Simulation summary

hybrid DFT (HSE06) run on TiTaWRu [P4mm] (remark: doubtful: it includes the strain energy of another functional's geometry) finished: enthalpy of formation = -0.44 eV atom⁻¹
vdW-DF3-opt1 run on Cs3RbCu2As2 [Pm] finished: enthalpy of formation = -0.38 eV atom⁻¹
DFT-PBEsol run on ordered Ba0.5Sr0.5CuZn [P-3m1] finished: enthalpy of formation = -0.09 eV atom⁻¹
vdW-DF2 run on ZrMoS3Te [P3m1] finished: enthalpy of formation = -0.89 eV atom⁻¹
vdW-DF-cx run on NbRuIr [P6_3/mmc] finished: enthalpy of formation = -0.35 eV atom⁻¹
SevenNet-0 (machine-learned potential) run on ordered Cs0.5Rb0.5AuF4 [Imm2] finished: enthalpy of formation = -1.73 eV atom⁻¹
hybrid DFT (HSE06) run on Ta2Ti3Ni [R-3m] (remark: doubtful: it includes the strain energy of another functional's geometry) finished: enthalpy of formation = -0.10 eV atom⁻¹
DFT-PBEsol run on Y6Sb3Te2Se [C2/m] finished: enthalpy of formation = -1.40 eV atom⁻¹
MACE-MPA-0 (machine-learned potential) run on ZrSn3Se8 [R-3m] (remark: doubtful: it includes the strain energy of another functional's geometry) finished: enthalpy of formation = -0.56 eV atom⁻¹
DFT (r2SCAN) run on Zn2Al3InO8 [R-3m] finished: enthalpy of formation = -2.56 eV atom⁻¹
PET-OMAD-S (machine-learned potential) run on TaSi2 [P4/nmm] finished: enthalpy of formation = -0.45 eV atom⁻¹; vs measured: TaSi2 (hexagonal, P6222): formation enthalpy -28.5 kcal/mol (298 K)
DFT (r2SCAN) run on ordered Sr0.5Ca1.5PbSnO6 [P1] finished: enthalpy of formation = -2.21 eV atom⁻¹
DFT (r2SCAN) run on CoPt [Pmma] finished: enthalpy of formation = -0.15 eV atom⁻¹; vs measured: CoPt (P4/mmm): formation enthalpy -25 kJ/mol, or -0.13 eV/atom (thermochemical compilation)
SOGGA run on Ti3MoCN [Imm2] (remark: doubtful: it includes the strain energy of another functional's geometry) finished: enthalpy of formation = -0.90 eV atom⁻¹
DFT (r2SCAN) run on Na2RaSiS4 [I-42m] finished: enthalpy of formation = -1.53 eV atom⁻¹
r²SCAN+rVV10 run on Sc4YN5 [I4/m] (remark: doubtful: it includes the strain energy of another functional's geometry) finished: enthalpy of formation = -2.21 eV atom⁻¹
RPA@r²SCAN run on Na3SeF [Pm-3m] finished: enthalpy of formation = -1.95 eV atom⁻¹
TM run on Al3BN2P2 [P3m1] finished: enthalpy of formation = -0.65 eV atom⁻¹
TM run on Ti2TaWN2 [P4mm] finished: enthalpy of formation = -0.57 eV atom⁻¹
DFT-PBEsol run on IrNiGeSi [Pmn21] finished: enthalpy of formation = -0.54 eV atom⁻¹
DFT-PBEsol run on SnPtS4 [P2/m] finished: enthalpy of formation = -0.23 eV atom⁻¹
DFT (LDA) run on VSi [P2_13] (remark: doubtful: it includes the strain energy of another functional's geometry) finished: enthalpy of formation = -0.50 eV atom⁻¹
DFT (LDA) run on In4N3P [I-42m] (remark: doubtful: it includes the strain energy of another functional's geometry) finished: enthalpy of formation = -0.21 eV atom⁻¹
PBEsol+D3(BJ) run on Hg4CdSe2Te3 [Imm2] (remark: doubtful: it includes the strain energy of another functional's geometry) finished: enthalpy of formation = -0.12 eV atom⁻¹